| Compound | Symmetry | System | experiment | Functional | Remark | Top optical phonon [cm⁻¹] |
|---|---|---|---|---|---|---|
| copper iron zirconium oxide (CuFeZr₂O₆) | R3 | - | - | rigid-ion Morse (force field) | without LO-TO splitting | 826 |
| calcium titanium oxide (CaTiO₃) | P4mm | - | - | GGA-PBEsol | doubtful; without LO-TO splitting | 652 |
| β-GaN | - | +1.6% equibiaxial strain in (001) | unstrained GaN (F-43m): highest zone-centre phonon 552 cm⁻¹ | GGA-PBEsol | without LO-TO splitting | 526 |
| calcium hafnium palladium phosphide (CaHfPd₄P₄) | C2/m | - | - | MACE-MPA-0 (machine-learned potential) | without LO-TO splitting | 421 |
| zirconium titanium molybdenum nitride (ZrTi₂MoN₄) | P4/mmm | - | - | MACE-MPA-0 (machine-learned potential) | without LO-TO splitting | 509 |
| Na3BiO4 | I-42m | - | - | PET-OMat-S (machine-learned potential) | without LO-TO splitting | 593 |
| cadmium lead sulfide (CdPbS₂) | P-4m2 | - | - | BLYP | without LO-TO splitting | 238 |
| In₂PAs | P-4m2 | under +4.5% shear between [001] and [100] | - | GFN1-xTB (tight binding) | without LO-TO splitting | 331 |
| AgPt3B | P6/mmm | - | - | PET-OMat-S (machine-learned potential) | without LO-TO splitting | 612 |
| Cd₂SbCl | R3m | - | - | PET-OMat-S (machine-learned potential) | without LO-TO splitting | 168 |
| B₅P₃As₂ | R3m | -1.5% axial strain in the [0001] direction | - | GGA-PBEsol | without LO-TO splitting | 814 |
| yttrium gallium nitride (Y₃GaN₄) | P3m1 | P = 16 GPa | - | GGA-PBE | without LO-TO splitting | 748 |
| NaAgClBr | R3m | - | - | MACE-MPA-0 (machine-learned potential) | without LO-TO splitting | 154 |
| tantalum niobium phosphide (TaNb₂P₃) | Cm | - | - | PET-MAD-S 1.6 (machine-learned potential) | without LO-TO splitting | 377 |
| spinel CdIn2O4 | Fd-3m | - | - | GGA-PBE | without LO-TO splitting | 563 |
| Sr6N2PSb | P4/mmm | - | - | PET-OMat-S (machine-learned potential) | without LO-TO splitting | 423 |
| Al₃As₂Sb | P3m1 | -1% equibiaxial strain in (0001) | - | GGA-PBEsol | without LO-TO splitting | 378 |
| Zn₄S₃Se | P3m1 | - | - | PET-OMAD-S (machine-learned potential) | without LO-TO splitting | 333 |
| L10 FeNi | P4/mmm | - | - | GGA-PBE | without LO-TO splitting | 295 |
| lanthanum yttrium oxide (La₅YO₉) | P3m1 | - | - | SevenNet-l3i5 (machine-learned potential) | without LO-TO splitting | 554 |
| fluorite CdF₂ | - | in the CaF₂ lattice | unstrained CdF2 (Fm-3m): highest zone-centre phonon 315 cm⁻¹ (300 K, Raman scattering) | GGA-PBEsol | without LO-TO splitting | 293 |
| VNb3P4 | Pmm2 | - | - | PET-OMat-S (machine-learned potential) | without LO-TO splitting | 411 |
| TeGeO4 | Cmmm | - | - | GGA-PBEsol | without LO-TO splitting | 684 |
| sodium lithium manganese oxide (NaLiMn₂O₄) | P2/m | - | - | MACE-MPA-0 (machine-learned potential) | without LO-TO splitting | 562 |
| Ge₂Au₂Te₅ | P-3m1 | in the Ge₂Sc₂Te₅ lattice | - | rVV10 | without LO-TO splitting | 112 |
| W₃Ti₂Al₄ intermetallic | C222 | - | - | EAM (force field) | without LO-TO splitting | 333 |
| lead lanthanum tantalum oxide (Pb₂LaTaO₆) | C2/m | - | - | SevenNet-l3i5+D3(BJ) (machine-learned potential) | without LO-TO splitting | 735 |
| MgMnSn2H6 | Amm2 | - | - | MACE-MPA-0 (machine-learned potential) | without LO-TO splitting | 3088 |
| tin zirconium titanium oxide (Sn₂ZrTiO₆) | Fm-3m | - | - | MACE-MPA-0 (machine-learned potential) | without LO-TO splitting | 790 |
| c-BAs | - | - | highest zone-centre phonon 697.7 cm⁻¹ (zinc blende, single crystal, Raman spectroscopy) | GGA-PBEsol | without LO-TO splitting | 691 |
| ZrSiO4 | F-43m | -1% biaxial strain in the (110) plane | unstrained ZrSiO4 (zircon, tetragonal, I41/amd): highest zone-centre phonon 1008 cm⁻¹ (Raman spectroscopy) | SevenNet-0 (machine-learned potential) | without LO-TO splitting | 1053 |
| Ca₂STe | P-6m2 | - | - | optB88-vdW | without LO-TO splitting | 242 |